HfVN2 (P-6m2) / SevenNet-0 (machine-learned potential) / elastic constant C44: 60.13 GPa / Poisson's ratio (Hill average): 0.350 / longitudinal speed of sound in a polycrystal: 5.933 km/s / transverse speed of sound in a polycrystal: 2.849 km/s / elastic Debye temperature: 439.0 K
Sr6GeN2S (P4/mmm) / DFT (PBEsol) / elastic constant C44: 25.56 GPa
Cu3Au-type MnPt3 / AM05 / elastic constant C44: 140.6 GPa / largest spin moment on one atom: 3.661 μB / Poisson's ratio (Hill average): 0.310 / longitudinal speed of sound in a polycrystal: 4.678 km/s / transverse speed of sound in a polycrystal: 2.456 km/s / elastic Debye temperature: 336.1 K; vs observed: ordered moment 3.6 μB (for Mn, 77 K, neutron diffraction with magnetization)
TlGaSb2 (P-4m2) / r2SCAN meta-GGA / elastic constant C44: 26.20 GPa / Poisson's ratio (Hill average): 0.282 / longitudinal speed of sound in a polycrystal: 3.329 km/s / transverse speed of sound in a polycrystal: 1.833 km/s / elastic Debye temperature: 189.8 K
MgIn2SnO6 (P-6m2) / MACE-MPA-0 (machine-learned potential) / elastic constant C44: 54.53 GPa / Poisson's ratio (Hill average): 0.401
SnSiO4 (R-3m) / rigid-ion Morse (force field) / elastic constant C44: 17.24 GPa / Poisson's ratio (Hill average): 0.393 / longitudinal speed of sound in a polycrystal: 7.021 km/s / transverse speed of sound in a polycrystal: 2.951 km/s / elastic Debye temperature: 351.8 K
SnGe4S2Se3 (R3m) / PET-OMat-S (machine-learned potential) / elastic constant C44: 27.20 GPa / Poisson's ratio (Hill average): 0.259 / longitudinal speed of sound in a polycrystal: 3.480 km/s / transverse speed of sound in a polycrystal: 1.985 km/s / elastic Debye temperature: 228.7 K
LaZn2GaAs (P4/nmm) / PET-OMat-S (machine-learned potential) / elastic constant C44: 29.66 GPa / Poisson's ratio (Hill average): 0.352 / longitudinal speed of sound in a polycrystal: 3.800 km/s / transverse speed of sound in a polycrystal: 1.815 km/s / elastic Debye temperature: 221.8 K
Mg3HgSeTe3 (R3m) / PET-OMat-S (machine-learned potential) / elastic constant C44: 10.74 GPa
NaLiS2 (P63/mmc) / SevenNet-l3i5+D3(BJ) (machine-learned potential) / elastic constant C44: 0.41 GPa
Sr6PbSnO2 (P4/mmm) / DFT-LDA (remark: doubtful) / elastic constant C44: 42.70 GPa / Poisson's ratio (Hill average): 0.191 / longitudinal speed of sound in a polycrystal: 4.377 km/s / transverse speed of sound in a polycrystal: 2.706 km/s / elastic Debye temperature: 301.2 K
DyY (P-6m2) / PET-OMat-S (machine-learned potential) / elastic constant C44: 20.08 GPa / Poisson's ratio (Hill average): 0.263 / longitudinal speed of sound in a polycrystal: 3.117 km/s / transverse speed of sound in a polycrystal: 1.767 km/s / elastic Debye temperature: 183.5 K
Pd / DFT (PBEsol) / elastic constant C44: 76.34 GPa; vs observed: C44 71.7 GPa (fcc, 298 K)
Ag2CoAl (P3m1) / PET-OMat-S (machine-learned potential) / elastic constant C44: 32.05 GPa / Poisson's ratio (Hill average): 0.347 / longitudinal speed of sound in a polycrystal: 4.302 km/s / transverse speed of sound in a polycrystal: 2.083 km/s / elastic Debye temperature: 280.4 K
ZrWTi2N4 (P-3m1) / PET-OMat-S (machine-learned potential) / elastic constant C44: 158.0 GPa / Poisson's ratio (Hill average): 0.260 / longitudinal speed of sound in a polycrystal: 7.462 km/s / transverse speed of sound in a polycrystal: 4.249 km/s / elastic Debye temperature: 640.1 K
HfMoSi2C4 (P3m1) / PET-OMat-S (machine-learned potential) / elastic constant C44: 23.66 GPa / Poisson's ratio (Hill average): 0.353 / longitudinal speed of sound in a polycrystal: 6.440 km/s / transverse speed of sound in a polycrystal: 3.066 km/s / elastic Debye temperature: 442.8 K
Y4Pd4InBi (P4/m) / PET-OMAD-S (machine-learned potential) / elastic constant C44: 37.53 GPa
CdZn4O5 (R3m) / MACE-MPA-0 (machine-learned potential) / elastic constant C44: 26.58 GPa
Zr3Nb2Al3 (P63/mcm) / PET-OMAD-S (machine-learned potential) / elastic constant C44: 44.50 GPa / Poisson's ratio (Hill average): 0.323 / longitudinal speed of sound in a polycrystal: 5.336 km/s / transverse speed of sound in a polycrystal: 2.731 km/s / elastic Debye temperature: 342.5 K
GaAl2N3 (P3m1) / PET-MAD-S 1.6 (machine-learned potential) / elastic constant C44: 107.4 GPa / Poisson's ratio (Hill average): 0.242 / Vickers hardness (empirical estimate): 18.19 GPa / longitudinal speed of sound in a polycrystal: 9.107 km/s / transverse speed of sound in a polycrystal: 5.311 km/s / elastic Debye temperature: 794.9 K
SrCaCu2Sb2 (P-3m1) / PET-OMat-S (machine-learned potential) / elastic constant C44: 28.26 GPa
FeAu4 (R-3m) / MACE-MPA-0 (machine-learned potential) / elastic constant C44: 19.26 GPa / Poisson's ratio (Hill average): 0.434 / longitudinal speed of sound in a polycrystal: 3.047 km/s / transverse speed of sound in a polycrystal: 1.043 km/s / elastic Debye temperature: 137.1 K
Ta2Nb3As5 (R-3m) / PET-OMAD-S (machine-learned potential) / elastic constant C44: 88.27 GPa / Poisson's ratio (Hill average): 0.362 / longitudinal speed of sound in a polycrystal: 4.766 km/s / transverse speed of sound in a polycrystal: 2.213 km/s / elastic Debye temperature: 283.6 K
SrCdSnH2 (P3m1) / MACE-MPA-0 (machine-learned potential) / elastic constant C44: 28.41 GPa
TaMoN2 (P-6m2) / SevenNet-0 (machine-learned potential) (remark: doubtful: it relaxed to a cell whose proportions differ from the given one's by over 8%) / elastic constant C44: 71.18 GPa
TaAl5C4Si2 (P-3m1) / PET-OMat-S (machine-learned potential) / elastic constant C44: 24.51 GPa
BaAl2HfO6 (P4/mmm) / MACE-MPA-0 (machine-learned potential) / elastic constant C44: 94.06 GPa / Poisson's ratio (Hill average): 0.286 / longitudinal speed of sound in a polycrystal: 6.482 km/s / transverse speed of sound in a polycrystal: 3.549 km/s / elastic Debye temperature: 532.3 K
Cd3SSeTe (P3m1) / MACE-MPA-0 (machine-learned potential) / elastic constant C44: 11.75 GPa / Poisson's ratio (Hill average): 0.346 / longitudinal speed of sound in a polycrystal: 3.344 km/s / transverse speed of sound in a polycrystal: 1.622 km/s / elastic Debye temperature: 172.8 K
L12 Cu3Au (Pm-3m) / DFT (PBEsol) / elastic constant C44: 80.13 GPa / Poisson's ratio (Hill average): 0.352 / longitudinal speed of sound in a polycrystal: 4.425 km/s / transverse speed of sound in a polycrystal: 2.116 km/s / elastic Debye temperature: 302.8 K; vs observed: C44 66.3 GPa (single crystal), Debye temperature 285 K (ordered L1_2, calorimetric)
WSiC2 (R3m) / PET-OMat-S (machine-learned potential) / elastic constant C44: 66.35 GPa / Poisson's ratio (Hill average): 0.337 / longitudinal speed of sound in a polycrystal: 6.199 km/s / transverse speed of sound in a polycrystal: 3.071 km/s / elastic Debye temperature: 452.0 K
Zr3Co3Ge2Si (P-62m) / PET-OMat-S (machine-learned potential) / elastic constant C44: 110.9 GPa / Poisson's ratio (Hill average): 0.291 / longitudinal speed of sound in a polycrystal: 5.858 km/s / transverse speed of sound in a polycrystal: 3.179 km/s / elastic Debye temperature: 425.4 K
NbSiC2 (P63mc) / SevenNet-0 (machine-learned potential) (remark: doubtful: it relaxed to a cell whose proportions differ from the given one's by over 8%) / elastic constant C44: 65.42 GPa